First-principles data

RPBE run on dhcp gold (remark: doubtful: the k-mesh, or the interpolation on it, may be too coarse) finished: density of electronic states g(E) within roughly 0.2 eV on either side of the Fermi level = 0.294 states/eV per atom
DFT (PBEsol) run on Mn3Sn (I4/mmm) finished: density of electronic states g(E) within roughly 0.2 eV on either side of the Fermi level = 0.621 states/eV per atom, average Fermi velocity = 2.592 10⁵ m/s, spin polarization near the Fermi level = -66.53 %, maximum atom-resolved spin moment = 2.961 μB [lab value: Mn3Sn (P63/mmc): ordered moment = 2.54 μB (single crystal, for Mn, single-crystal neutron diffraction at 300 K)]
MS2 run on IrCuAl2 (P4/mmm), on the lattice of CoCuAl2 finished: density of electronic states g(E) within roughly 0.2 eV on either side of the Fermi level = 0.242 states/eV per atom, average Fermi velocity = 7.724 10⁵ m/s
LDA+SOC run on 1T-titanium(IV) telluride finished: density of electronic states g(E) within roughly 0.2 eV on either side of the Fermi level = 0.514 states/eV per atom, average Fermi velocity = 4.208 10⁵ m/s
DFT (PBEsol) run on Si4GeSn3 (P2) finished: density of electronic states g(E) within roughly 0.2 eV on either side of the Fermi level = 0.041 states/eV per atom
DFT (PBE) run on Hf2ZrWN4 (P3m1), at 5 GPa finished: density of electronic states g(E) within roughly 0.2 eV on either side of the Fermi level = 0.385 states/eV per atom
DFT-LDA run on Cu2IrGa (Fm-3m), at 20 GPa finished: density of electronic states g(E) within roughly 0.2 eV on either side of the Fermi level = 0.412 states/eV per atom, average Fermi velocity = 7.264 10⁵ m/s
DFT (PBE) run on Hf2SiGe (Pmmm) finished: density of electronic states g(E) within roughly 0.2 eV on either side of the Fermi level = 0.456 states/eV per atom
DFT (r2SCAN) run on HfWCN (Pmn21), on the lattice of NbWCN finished: density of electronic states g(E) within roughly 0.2 eV on either side of the Fermi level = 0.599 states/eV per atom
WC run on AgNiAsI (R3m) finished: density of electronic states g(E) within roughly 0.2 eV on either side of the Fermi level = 0.652 states/eV per atom, average Fermi velocity = 3.752 10⁵ m/s
DFT (PBEsol) run on NiPt (P-6m2), +1.2% uniaxial strain along [0001] finished: density of electronic states g(E) within roughly 0.2 eV on either side of the Fermi level = 1.746 states/eV per atom, average Fermi velocity = 2.477 10⁵ m/s, spin polarization near the Fermi level = -76.46 %, maximum atom-resolved spin moment = 0.851 μB, applied uniaxial stress (σ > 0 for tension) = 3.253 GPa [lab value: unstrained Ni0.5Pt0.5 (alloy, Fm-3m): ordered moment = 0.28 μB (for Ni, magnetic diffuse neutron scattering)]
DFT-LDA run on MoReS3Te (P3m1), -1% biaxial strain in the (0001) plane finished: density of electronic states g(E) within roughly 0.2 eV on either side of the Fermi level = 0.311 states/eV per atom